Formula, Symmetry, Case, experiment, Method, Volume [Å³ per atom]
hexagonal La2O3, P-3m1, -, La2O3 (Ia-3): volume = 18.62 Å³/atom (diffraction), PET-OMat-S (machine-learned potential), 16.6
Ga2AlSb3, No. 119, -, -, GGA-PBEsol, 28.8
Mn3Fe, Pm-3m, -, -, GGA-PBEsol, 10.2
Ir4In4AlB, No. 12, -, -, MACE-MPA-0 (machine-learned potential), 17.2
10H-ZnS, -, -, "volume = 19.76 Å³/atom (10-layer polytype, diffraction)", r²SCAN+D3(BJ)-ATM, 19.4
NaGaH4, Cmcm, -, volume = 13.32 Å³/atom (diffraction), GAM, 14.2
K2Na2SSe, P4mm, -, -, LAK, 27.0
SnPtS2TeSe, C2/m, -, -, rVV10, 24.6
In3GaPAs3, R3m, -, -, GGA-PBEsol, 26.1
SnGe, No. 166, -, -, GFN1-xTB (tight binding), 28.6
ZrTiNbPd, No. 35, -, -, r²SCAN+rVV10, 17.7
ZnN6, P21/c, -0.75% uniaxial strain along [010], -, PET-OMAD-S+D3(BJ) (machine-learned potential), 13.3
SiSe2F5, No. 12, -, -, LDA, 14.9
Pt2Te, No. 194, -, -, r²SCAN, 19.6
CdPbPAs, No. 160, -, -, GGA-PBEsol, 27.9
orthorhombic TiPd martensite, -, -, TiPd (Pm-3m): volume = 16.08 Å³/atom (diffraction), rMS-RPBEl, 15.5
YSO, Cmce, -, -, r²SCAN, 16.6
Ni2ZnGe, Fm-3m, -, -, rev-vdW-DF2, 12.1
SrRhGa6, No. 123, -, -, WC, 19.1
Pd5AgSe, P4/mmm, -, -, LDA, 15.4
V2MoO8, No. 35, -1% uniaxial strain along [100], unstrained V2MoO8 (Cmm2): volume = 13.18 Å³/atom (diffraction), GGA-PBEsol, 12.9
Cs2TeS2, No. 36, -, -, GGA-PBEsol, 34.1
Pd5Zn2Cu, No. 139, -, -, r²SCAN+SOC, 14.1
BaPb5Sr2Ta4O18, P-6, -, -, HSE, 16.1